First-principles data

1. CdZnSSe (space group P3m1): Stillinger-Weber (force field) volume 23.6 Å³ per atom
2. hexagonal LaH₂F (space group P6/mmm), +2% strain applied along the [112̄0] axis: DFT-PBEsol (remark: without LO-TO splitting) highest Γ-point phonon frequency 1115 cm-1
3. hexagonal ZnK₆Se₄ (space group P6₃mc), at p = 1.5 GPa: DFT (r2SCAN) cell parameter a 10.05 Å, cell length c 7.647 Å, theoretical density 3.060 g/cm³, nearest-neighbor distance averaged over all atoms 2.889 Å, minimum first-shell distance around Se 2.501 Å, d_max from Se to its first coordination shell 2.512 Å
4. tetragonal Co₂Fe₂N (space group P4/mmm), biaxial ε_∥ = -1.6%, (001) plane: DFT-PBE out-of-plane strain normal to (001) 1.061 %
5. Sb2Sn2O7 (space group Fd-3m): DFT (r2SCAN) volume 13.2 Å³ per atom
6. hexagonal SnTlIn₂Ti₁₂ (space group P6̄m2): PET-MAD-S 1.6 (machine-learned potential) volume 18.0 Å³ per atom
7. monoclinic copper diphosphide (space group P2₁/c), +1% biaxial strain parallel to (010), zero out-of-plane strain: DFT-PBE strain energy 1.496 meV atom⁻¹
8. tetragonal CrZnHgO₄ (space group P4₃22): PBE+U volume 12.4 Å³ per atom
9. monoclinic ordered Si₀.₅Ge₀.₅ (space group Pm), -2% strain applied along the [001] axis: GFN1-xTB (tight binding) strain energy 3.073 meV atom⁻¹, uniaxial stress (tension positive) -2.111 GPa
10. hexagonal gallium(III) nitride, keeping the AlN lattice: DFT (LDA) lowest optical phonon frequency at Γ (imaginary shown as negative) 132.9 cm-1, ⟨ε_∞⟩ 5.315, orientationally averaged refractive index in the long-wavelength limit 2.305, refractive index difference n_e − n_o 0.017; vs measured: unstrained GaN (wurtzite, P63mc): electronic permittivity 5.35 (high-frequency), refractive index 2.4 (at 555 nm, 300 K)
11. Hf2TiN3 (space group P-3m1): WC D(E) averaged from about 0.2 eV below to about 0.2 eV above E_F 0.336 states/eV per atom
12. hexagonal cesium magnesium trichloride: DFT-PBE cell parameter a 7.434 Å, cell length c 6.261 Å, theoretical density 2.921 g/cm³, nearest-neighbor distance averaged over all atoms 2.760 Å, minimum first-shell distance around Cl 2.520 Å, d_max from Cl to its first coordination shell 2.520 Å; vs measured: a = 7.269, c = 6.187 Å, density 3.07 g/cm³ (hexagonal, CsNiCl3 type, single crystal, directly measured density)